Formula & Space group & System & Method & Remark & Result & observed \\
\hline
cobalt nickel silicide (CoNiSi) & Pnma & at p = 20 GPa & r2SCAN & - & lattice constant a 4.769 Å; lattice constant b 3.585 Å; lattice constant c 6.840 Å; density 8.278 g/cm³; mean distance to the nearest neighbour 2.239 Å; shortest distance from Co to its first shell of neighbours 2.246 Å & CoNiSi (Pnma): a = 4.964 Å (powder, Guinier X-ray diffraction, on the paper's own axes) \\
CoPSe & P21/c & +2.4% biaxial strain in the (100) plane & HSE06 & - & lattice constant a 5.724 Å; lattice constant b 5.681 Å; lattice constant c 5.842 Å; density 6.118 g/cm³; mean distance to the nearest neighbour 2.255 Å; shortest distance from Co to its first shell of neighbours 2.221 Å & CoPSe (pyrite type, high-pressure modification, Pa-3): density = 6.29 g/cm³ (298 K, X-ray density) \\
intermetallic Ta5Mn4Ni & P4/mmm & - & r2SCAN & - & lattice constant a 3.051 Å; lattice constant c 15.20 Å; density 13.88 g/cm³; mean distance to the nearest neighbour 2.633 Å; shortest distance from Ta to its first shell of neighbours 2.621 Å; longest distance from Ta to its first shell of neighbours 2.652 Å & - \\
In7P2As4Sb & R3m & at 4 GPa & r2SCAN & - & lattice constant a 4.235 Å; lattice constant c 72.83 Å; density 5.669 g/cm³; mean distance to the nearest neighbour 2.572 Å; shortest distance from Sb to its first shell of neighbours 2.699 Å; longest distance from Sb to its first shell of neighbours 2.767 Å & - \\
Mg6SnSiNF & F-43m & -0.8% uniaxial strain along [111] & r2SCAN & - & lattice constant a 8.676 Å; density 3.312 g/cm³; mean distance to the nearest neighbour 2.296 Å; shortest distance from Mg to its first shell of neighbours 2.085 Å; longest distance from Mg to its first shell of neighbours 2.256 Å; mean transverse strain 0.188 % & - \\
intermetallic AlMn & P4/mmm & +1.2% (001) biaxial strain & PBEsol & not the ground state & lattice constant a 2.824 Å; lattice constant c 3.145 Å; density 5.426 g/cm³; mean distance to the nearest neighbour 2.541 Å; shortest distance from Al to its first shell of neighbours 2.541 Å; longest distance from Al to its first shell of neighbours 2.824 Å & unstrained AlMn (P4/mmm): a = 2.773, c = 3.608 Å (powder, synchrotron X-ray diffraction); unstrained AlMn (τ (L1_0), P4/mmm): density = 5.2 g/cm³ \\
intermetallic Ta2NbMo3 & I4/mmm & - & r2SCAN & - & lattice constant a 4.549 Å; lattice constant c 19.35 Å; density 12.32 g/cm³; mean distance to the nearest neighbour 2.785 Å; shortest distance from Nb to its first shell of neighbours 2.786 Å; longest distance from Nb to its first shell of neighbours 2.789 Å & - \\
Ba2InSbP & P21/m & at 0.5 GPa & r2SCAN & - & lattice constant a 8.178 Å; lattice constant b 4.591 Å; lattice constant c 10.17 Å; density 5.033 g/cm³; mean distance to the nearest neighbour 2.854 Å & - \\
indium monotelluride & Fm-3m & -2.4% axial strain in the [111] direction & r2SCAN & - & lattice constant a 6.218 Å; density 6.702 g/cm³; mean distance to the nearest neighbour 3.109 Å; shortest distance from In to its first shell of neighbours 3.109 Å; longest distance from In to its first shell of neighbours 3.109 Å; mean transverse strain 0.861 % & unstrained InTe (Fm-3m): a = 6.177 Å (298 K); unstrained InTe (I4/mcm): density = 6.29 g/cm³ (298 K) \\
F6NO2Ta & C2/m & - & r2SCAN+D3(BJ) & doubtful & lattice constant a 8.887 Å; lattice constant b 5.996 Å; lattice constant c 4.989 Å; β of the conventional cell 91.69 ° & - \\
C2GaNb4Sb & P-6m2 & at p = 3 GPa & r2SCAN & - & lattice constant a 3.239 Å; lattice constant c 13.15 Å; density 8.161 g/cm³; mean distance to the nearest neighbour 2.357 Å; mean distance from the Sb site to its 6 nearest neighbours 2.875 Å & - \\
tantalum platinum selenide (TaPt3Se8) & C2/m & at p = 4 GPa & r2SCAN+D3(BJ) & - & lattice constant a 21.86 Å; lattice constant b 3.651 Å; lattice constant c 6.347 Å; density 9.571 g/cm³; mean distance to the nearest neighbour 2.513 Å; shortest distance from Se to its first shell of neighbours 2.480 Å & - \\
HfSSe7Sn3 & Cm & -0.5% axial strain in the [010] direction & r2SCAN+rVV10 & - & lattice constant a 25.60 Å; lattice constant b 3.764 Å; lattice constant c 6.623 Å; density 6.003 g/cm³; mean distance to the nearest neighbour 2.660 Å; shortest distance from Sn to its first shell of neighbours 2.673 Å & - \\
K2HfHF5 & Amm2 & - & HSE06 & - & lattice constant a 3.365 Å; lattice constant b 11.18 Å; lattice constant c 6.477 Å; density 4.806 g/cm³; mean distance to the nearest neighbour 2.219 Å; longest distance from F to its first shell of neighbours 2.607 Å & - \\
intermetallic Hf2MoCo6Al3 & P4/mmm & +3.6% (001) biaxial strain & PBEsol & - & lattice constant a 3.092 Å; lattice constant c 16.86 Å; density 9.145 g/cm³; mean distance to the nearest neighbour 2.586 Å; shortest distance from Mo to its first shell of neighbours 2.578 Å; longest distance from Mo to its first shell of neighbours 3.092 Å & - \\
Ti5Al11 & P4mm & - & r2SCAN & - & lattice constant a 3.905 Å; lattice constant c 16.42 Å; density 3.555 g/cm³; mean distance to the nearest neighbour 2.755 Å; shortest distance from Ti to its first shell of neighbours 2.740 Å; longest distance from Ti to its first shell of neighbours 2.922 Å & - \\